Task: estimate the rev-vdW-DF2 result for the (001) surface of Ta2Al (I41/amd) (6.5 Å film).
Answer: theoretical E_gap 0.0 eV
As measured, bulk Ta2Al (P42/mnm) has a band gap of 0 eV (metallic, no gap).

Task: estimate the HSE result for orthorhombic Hf3SiN (Cmcm).
Answer: theoretical E_gap 0.0 eV

Q: What does evGW0@r²SCAN give for orthorhombic Na2KP (Pmmn)?
A: The theoretical E_gap is 1.1 eV.

Q: What does HSE give for Mg2Hg4S2Te3Se (Cm)?
A: The theoretical E_gap is 0.5 eV.

Task: estimate the GGA-PBEsol result for RuRh (P-3m1).
Answer: theoretical E_gap 0.0 eV

Task: estimate the r²SCAN+D3(BJ)+SOC result for the (100) surface of tetragonal Cu3Pt (I4/mmm) (7.4 Å film).
Answer: theoretical E_gap 0.0 eV
In experiments on bulk Cu3Pt (disordered fcc (A1), Fm-3m), the band gap is 0 eV (metallic, no gap).

Q: What does DFT-LDA give for the (001) surface of monoclinic Ti2CoS4 (C2/m) (10.2 Å film)?
A: The theoretical E_gap is 0.0 eV.

Q: What does optB88-vdW give for the (010) surface of TaRuSi (Pnma) (5.8 Å film)?
A: The theoretical E_gap is 0.0 eV.
Measurements on bulk TaRuSi (Ima2) find a band gap of 0 eV (a metal, no gap).